Computed values

compound; symmetry; method; volume per atom [Å³ per atom]; measured
cristobalite-type BPO4; I-4; GGA-PBE; 11.0; volume = 10.38 Å³/atom (diffraction)